When TaCr2 (P63/mmc) is measured, the volume is 14.11 Å³/atom (diffraction). With PBEsol, we obtain for hexagonal Laves phase TaCr<sub>2</sub> a mean atomic volume of 13.5 A^3/atom.
Calculations on C<sub>10</sub>H<sub>6</sub>Cl<sub>2</sub>AuI<sub>4</sub>N<sub>2</sub> (space group P-1, #2) with r2SCAN+D3(BJ) yield a mean atomic volume of 17.8 A^3/atom.